C6H8O2N2S (P-1): calculated and measured properties

Volume. Calculations give 9.48 Å³/atom with r²SCAN+rVV10. In the lab it is 10.24 Å³/atom (295 K, diffraction).